Calculated properties

According to r²SCAN+rVV10, RbCa2Ta3O10 in P4/mmm has a G of 40 GPa and a Young's modulus (Y) of 106 GPa.
At the DFT (r2SCAN) level, tetragonal Ti₂Ag in I4/mmm shows a mean atomic volume of 17.1 A^3/atom.
At the DFT (r2SCAN) level, rhombohedral rubidium chlorate in R3m shows a high-frequency dielectric constant ε_∞ (r2SCAN) of 2.47.
At the DD-r²SCANH with spin-orbit coupling level, monoclinic HZO in P2₁ shows a calculated bandgap energy of 6.45 eV.
At the DFT (r2SCAN) level, tetragonal ThOs₂Si₂ in I4/mmm (spin-paired calculation) shows a mean atomic volume of 17.4 A^3/atom.
According to DFT-LDA, KLaCu2Sb2 in C2/m has a ρ of 6.22 g/cc and a total DOS at the Fermi energy of 0.071 per eV per atom.
At the DFT (PBEsol) level, Ag3Sb in Pm-3n shows a heat of formation of 0.09 eV atom⁻¹. When Ag3Sb (Pmm2) is measured, the formation enthalpy is 1.13 kJ/mol (powder, EMF of galvanic cells against temperature).
At the the RPA on formation and cohesion (on PBEsol's orbitals) level, YScO3 in Pnma shows a RPA formation energy of -3.84 eV atom⁻¹ and a RPA atomization energy per atom of 6.81 eV atom⁻¹.